Calculated properties

compound; symmetry; observed; method; magnetic moment [μB per atom]
L10 iron palladium; P4/mmm; FePd (alloy, Fm-3m): saturation moment per atom 1.685 μB (magnetic induction); DFT (r2SCAN); 1.75
NpB2C; R-3m; -; DFT (r2SCAN); 0.00
YCo; R-3m; YCo (amorphous): saturation moment per atom 0.3 μB (film, 4.2 K); r²SCAN+rVV10; 0.00
MgV8O20; Pm; -; r²SCAN+rVV10; 0.07
Ag3AuF12; P-1; -; DFT (r2SCAN); 0.00
Ca19In8N7; Fm-3m; -; DFT (r2SCAN); 0.02
W3O7(PO4); P2_12_12_1; -; DFT (r2SCAN); 0.00
Ba6Mo3O14; P3; -; r²SCAN+U; 0.00
SrFeC; P4/nmm; -; r²SCAN+rVV10; 0.00
V12O29; C2/m; -; DFT (r2SCAN); 0.05
LaCu3Fe4O12; Im-3; -; r²SCAN+U; 0.00
V9Te8; P1; -; DFT (r2SCAN); 0.00
Ag6MnF12; R-3; -; DFT (r2SCAN); 0.05
Fe5O8; C2/m; -; r²SCAN+U; 0.31
Ba4NiPd; C2/c; -; r²SCAN+rVV10; 0.06
Cr3SeBr7; P3m1; -; r²SCAN+U+rVV10; 0.82